the (110) Cu₂HgGeS₂Se₂ surface [Fmm2] (d_slab = 8.4 Å) was studied in HSE12, where its computed smallest direct gap equals 0.444 eV.
Within r²SCAN, lead diselenide [I4/mcm] (remark: doubtful: the gap is so narrow that the bands may be crossed or inverted) is found to have a computed smallest direct gap of 0.493 eV.
the (010) BiSO₃F surface [P2₁/m] (d_slab = 7.1 Å) was studied in HSE12+SOC, where its computed smallest direct gap equals 3.863 eV.
Experiment gives bulk Sc2O3 (Ia-3) a band gap of 6.0 eV (approximate). Within r²SCAN+rVV10, the (100) Gd2S3-type scandium oxide surface (d_slab = 8.4 Å) is found to have a computed smallest direct gap of 3.244 eV.
Within PBEsol, the (010) ZrSnO₄ surface [C2/c] (d_slab = 10.6 Å) is found to have a computed smallest direct gap of 3.072 eV.
Within TM, the (010) surface of SrH2PbO2Br2 [Cm] (10.1 Å film) is found to have a computed smallest direct gap of 3.337 eV.
the (010) InAl₄As₃Sb₂ surface [Imm2] (d_slab = 6.3 Å) was studied in r²SCAN, where its computed smallest direct gap equals 0.599 eV.
the (100) matlockite-type BaFCl surface [P4/nmm] (d_slab = 4.4 Å) was studied in HSE06, where its computed smallest direct gap equals 6.810 eV.
the (110) CaBiO₂I surface [Cmcm] (d_slab = 10.5 Å) was studied in HSE12, where its computed smallest direct gap equals 4.415 eV.
CdHg₂S₃ [Cc] was studied in r²SCAN, where its computed smallest direct gap equals 0.348 eV.
Within HSE06, the (010) surface of In2B2PAs3 [Cm] (7.5 Å film) is found to have a computed smallest direct gap of 0.989 eV.
Experimentally, bulk ScNbO4 (monoclinic wolframite-type, P2/c) has a band gap of 4.8 eV (powder, UV-vis diffuse reflectance). the (110) scandium niobate surface [C2/m] (d_slab = 7.4 Å) was studied in HSE06, where its computed smallest direct gap equals 5.489 eV.
Within r²SCAN+D3(BJ), a sheet of In2Te5 [C2/m] (2 layers) is found to have a computed smallest direct gap of 1.466 eV.
Within r²SCAN, the (010) Cu₂GeS₂Se surface [Imm2] (d_slab = 16.8 Å) (remark: doubtful: the gap is so narrow that the bands may be crossed or inverted) is found to have a computed smallest direct gap of 0.090 eV.
Ti₂FePtSb₂ [I4̄2d] was studied in LDA, where its computed smallest direct gap equals 0.793 eV.
Within LDA, the (112̄0) ordered Mg₀.₅Cd₀.₅Se surface [R3̄m] (d_slab = 3.9 Å) is found to have a computed smallest direct gap of 1.183 eV.